compound  symmetry  case  theory  remark  result  measured
Al$_3$O$_8$ScZn$_2$  R$\bar{3}$m  -0.8% biaxial strain parallel to (0001)  DFT (PBEsol)  -  perpendicular strain ε$_⊥$ along the (0001) normal 0.468 %  -
GaIn$_2$N$_3$  Imm2  -  DFT (PBEsol)  -  volume 14.0 Å^3/atom  -
CsH$_2$Rb  R$\bar{3}$m  -  HSE06@PBE  -  computed E$_g$^dir 3.423 eV  -
CoFe  Cmmm  +1.5% uniaxial strain along [100]  DFT (PBEsol)  -  magnetization M 2.17 μ_B/atom  unstrained CoFe (ordered CsCl type, Pm-3m): saturation moment per atom 2.5 μB (298 K, atomically ordered, approximate value)
Cd$_2$MgS$_5$Zn$_2$  R3m  -  MACE-MPA-0 (machine-learned potential)  -  volume 23.2 Å^3/atom  -
AlGaN$_2$  P3m1  constrained to the InAlN$_2$ lattice  SevenNet-l3i5 (machine-learned potential)  -  Voigt–Reuss–Hill shear modulus 90.20 GPa; Young's modulus (Voigt–Reuss–Hill average) 206.7 GPa; c$_{11}$ 235.3 GPa; c$_{12}$ 49.96 GPa; c$_{13}$ 22.49 GPa; c$_{33}$ 218.5 GPa  -
B$_6$CoLu$_2$Ni$_2$  Cmmm  -  DFT (PBE)  -  formation enthalpy -0.59 eV/atom  -
rock-salt scandium monosulfide  Fm$\bar{3}$m  -  DFT-LDA  -  electronic DOS in a window of about ±0.2 eV centered on the Fermi energy 0.489 states/eV per atom; mean Fermi velocity ⟨v$_F$⟩ 7.680 10⁵ m/s  -
LaNaSeTe  R3m  -  DFT (PBE)  -  orientationally averaged effective hole mass (harmonic average) 0.645 m_e  -
Mn$_2$PSbSe$_6$  R3  -  DFT-LDA  -  magnetization M 0.80 μ_B/atom  -
Al$_5$InSb$_6$  P3m1  -  PET-OMAD-S+D3(BJ) (machine-learned potential)  -  volume 29.0 Å^3/atom  -
HfNTi  Pmn2$_1$  [010] axis strained uniaxially by +1.2%  DFT (PBE)  -  volume 14.0 Å^3/atom  -
BaMn$_2$Sb$_2$  I4/mmm  [110] axis strained uniaxially by +2.4%  DFT (PBE)  not the ground state  electronic DOS in a window of about ±0.2 eV centered on the Fermi energy 0.849 states/eV per atom; spin polarization near the Fermi level -42.91 %; maximum local spin moment 3.444 μ_B  unstrained BaMn2Sb2 (tetragonal ThCr2Si2-type, I4/mmm): ordered moment 3.83 μB (single crystal, for Mn, 6 K, single-crystal neutron diffraction)
Sn2S2SeTe  P3m1  -  rVV10  without LO-TO splitting  highest phonon wavenumber at q = 0 (without LO–TO splitting) 283 cm⁻¹  -
AlGaIn2N4  Cm  -  PET-OMat-S (machine-learned potential)  -  volume 13.6 Å^3/atom  -
MnPtSr  Imma  -  DFT (PBE)  not the ground state  magnetization M 1.23 μ_B/atom  -
Ga3AlP3As  Cm  -1.5% uniaxial strain along [010]  HSE06@PBE  -  computed energy band gap 1.94 eV  -
rock-salt niobium mononitride  -  -  SCAN  -  electronic DOS in a window of about ±0.2 eV centered on the Fermi energy 0.453 states/eV per atom  -
TaSnPtS6  P3m1  -3% uniaxial strain along [1-100]  LDA (VWN)  -  computed energy band gap 0.00 eV  -
C$_2$Hf$_5$N$_3$  R$\bar{3}$m  +2.4% biaxial strain parallel to (0001)  DFT (PBE)  -  electronic DOS in a window of about ±0.2 eV centered on the Fermi energy 0.233 states/eV per atom; mean in-plane stress (negative in compression) 12.02 GPa  -
Al$_2$As$_3$Ga  P3m1  -  DFT (PBEsol)  -  volume 22.8 Å^3/atom  -
tin(IV) nitride  P31c  -  PET-OMAD-S (machine-learned potential)  -  lowest ω$_{opt}$(Γ) (< 0 if imaginary) 62.22 cm⁻¹  -
InN$_3$Sc$_2$  Immm  [010] axis strained uniaxially by -1%  DFT (PBE)  -  volume 12.0 Å^3/atom  -
N$_2$NbTa  Imm2  -  r2SCAN meta-GGA  -  theoretical density 11.56 g cm⁻³; mean nearest-neighbor separation 2.227 Å  -
AgCr$_4$InSe$_8$  F$\bar{4}$3m  -  DFT (PBE)  -  electronic DOS in a window of about ±0.4 eV centered on the Fermi energy 0.101 states/eV per atom; spin polarization near the Fermi level 50.91 %; maximum local spin moment 3.014 μ_B  -
C$_6$PbSn$_5$  P3m1  -  PET-MAD-S 1.6 (machine-learned potential)  -  formation enthalpy 0.86 eV/atom  -
Al$_2$CaO$_6$Ti  P4/mmm  -  MACE-MPA-0 (machine-learned potential)  without LO-TO splitting  highest phonon wavenumber at q = 0 (without LO–TO splitting) 871 cm⁻¹  -
Ba$_3$F$_{16}$Mn$_4$Sr  Cm  -  r2SCAN meta-GGA  -  maximum local spin moment 4.620 μ_B  -
TaZrN2  P-6  on the lattice of TaRuN2  DFT (PBE)  doubtful  electronic DOS in a window of about ±0.4 eV centered on the Fermi energy 0.398 states/eV per atom  -
indium monosulfide  -  free-standing 2D crystal, both in-plane lattice constants changed by +1%  DFT-LDA  -  electron affinity χ 4.02 eV  -
FeNi$_6$Pt  P4/mmm  +3.6% shear, axes [110] and [001]  PET-OMat-S (machine-learned potential)  -  elastic strain energy 5.617 meV/atom; τ 4.338 GPa  -
L11 AgPt  -  -  DFT (PBE)  -  electronic DOS in a window of about ±0.2 eV centered on the Fermi energy 0.400 states/eV per atom; mean Fermi velocity ⟨v$_F$⟩ 8.459 10⁵ m/s  -